{"formula": "orthorhombic Hf1 O6 Pb1 Sr2", "sg": "Amm2", "xc": "PBEsol", "hole conductivity effective mass (directional harmonic mean) [m0]": 0.965}
{"formula": "trigonal Cd1 Mg1 O6 Zn4", "sg": "P3m1", "xc": "PBE", "hole conductivity effective mass (directional harmonic mean) [m0]": 0.627}
{"formula": "rhombohedral Ga1 Mg1 O4 Sc1", "sg": "R3m", "xc": "PBE", "hole conductivity effective mass (directional harmonic mean) [m0]": 1.435}
{"formula": "trigonal Br12 Pt1 Rb4 Zr1", "sg": "P-3m1", "xc": "PBE", "remark": "doubtful", "hole conductivity effective mass (directional harmonic mean) [m0]": 2.784}
{"formula": "tetragonal Mn1 O4 Sr2", "sg": "I4/mmm", "case": "+2.25% shear strain between [100] and [001]", "xc": "LDA", "remark": "doubtful", "hole conductivity effective mass (directional harmonic mean) [m0]": 2.909}
{"formula": "BrF3", "sg": "Cmc21", "case": "+3% uniaxial strain along [001]", "xc": "LDA", "hole conductivity effective mass (directional harmonic mean) [m0]": 1.958}
{"formula": "hexagonal Al1 B1 Ga2 N4", "sg": "P-6m2", "xc": "rev-vdW-DF2", "hole conductivity effective mass (directional harmonic mean) [m0]": 0.507}
{"formula": "Ba2YNbO6", "sg": "Fm-3m", "case": "-4.5% uniaxial strain along [111]", "xc": "PBE", "hole conductivity effective mass (directional harmonic mean) [m0]": 1.334}
{"formula": "tetragonal TiSiO4 (titanium orthosilicate)", "sg": "I4_1md", "xc": "AM05", "hole conductivity effective mass (directional harmonic mean) [m0]": 1.566}
{"formula": "beta-trisilicon tetranitride", "case": "+2.25% biaxial strain in the (11-20) plane", "xc": "PBE+D3(BJ)", "hole conductivity effective mass (directional harmonic mean) [m0]": 0.987, "energy difference ΔE with respect to the unstrained lattice [meV per atom]": 14.75, "mean biaxial stress (tension positive) [GPa]": 9.784}
{"formula": "4H-carborundum", "case": "+3% uniaxial strain along [0001], other dimensions held", "xc": "PBE", "hole conductivity effective mass (directional harmonic mean) [m0]": 0.673, "energy difference ΔE with respect to the unstrained lattice [meV per atom]": 14.93, "applied uniaxial stress (σ > 0 for tension) [GPa]": 14.81, "expt.": "unstrained SiC (4H, P63mc): hole mass = 1 m_e (density-of-states)"}
{"formula": "MoCrO6", "sg": "Amm2", "case": "+3.6% biaxial strain in the (001) plane", "xc": "PBEsol", "hole conductivity effective mass (directional harmonic mean) [m0]": 1.571, "energy difference ΔE with respect to the unstrained lattice [meV per atom]": 19.56, "mean biaxial stress (tension positive) [GPa]": 6.586}
{"formula": "trigonal Al2 As1 Sb1", "sg": "P3m1", "xc": "PBEsol", "remark": "doubtful: the gap is so narrow that the bands may be inverted", "hole conductivity effective mass (directional harmonic mean) [m0]": 0.219}
{"formula": "rhombohedral Al1 In1 O3", "sg": "R3c", "case": "+1% biaxial strain in the (11-20) plane, other dimensions held", "xc": "BLYP+D3", "remark": "doubtful", "hole conductivity effective mass (directional harmonic mean) [m0]": 2.801}
{"formula": "rock-salt sodium iodide", "xc": "r2SCAN", "hole conductivity effective mass (directional harmonic mean) [m0]": 0.817, "melting temperature [K]": 837.1, "expt.": "melting point = 935 K"}
{"formula": "trigonal Cd5 S5 Se1 Zn1", "sg": "P31m", "xc": "rSCAN", "hole conductivity effective mass (directional harmonic mean) [m0]": 0.406}
{"formula": "orthorhombic F2 H2 Mg1 Zn1", "sg": "Cmmm", "xc": "PBEsol", "hole conductivity effective mass (directional harmonic mean) [m0]": 0.720}
{"formula": "GeSi5C6", "sg": "P3m1", "case": "+3% uniaxial strain along [11-20]", "xc": "GLLB-SC", "hole conductivity effective mass (directional harmonic mean) [m0]": 0.581}
{"formula": "orthorhombic zinc germanium dinitride", "sg": "Pna2_1", "xc": "PBE", "hole conductivity effective mass (directional harmonic mean) [m0]": 0.473}
{"formula": "Pb2MoO5", "sg": "C2/m", "case": "+2% uniaxial strain along [010], other dimensions held", "xc": "LDA", "hole conductivity effective mass (directional harmonic mean) [m0]": 2.291, "energy difference ΔE with respect to the unstrained lattice [meV per atom]": 1.885, "applied uniaxial stress (σ > 0 for tension) [GPa]": 1.844}
{"formula": "trigonal In1 N6 Sc5", "sg": "P-3m1", "xc": "PBEsol", "remark": "doubtful: the gap is so narrow that the bands may be inverted", "hole conductivity effective mass (directional harmonic mean) [m0]": 0.371}
{"formula": "Al4HfTiO10", "sg": "Amm2", "case": "+2.4% biaxial strain in the (001) plane, other dimensions held", "xc": "r2SCAN", "hole conductivity effective mass (directional harmonic mean) [m0]": 1.111}
{"formula": "monoclinic Ge1 Hf2 N8 Si2 Zr1", "sg": "C2", "case": "+2% uniaxial strain along [010], other dimensions held", "xc": "vdW-DF-cx", "remark": "doubtful", "hole conductivity effective mass (directional harmonic mean) [m0]": 1.416}
{"formula": "tetragonal Br1 Hg2 I1", "sg": "I4mm", "xc": "PBEsol", "hole conductivity effective mass (directional harmonic mean) [m0]": 0.610}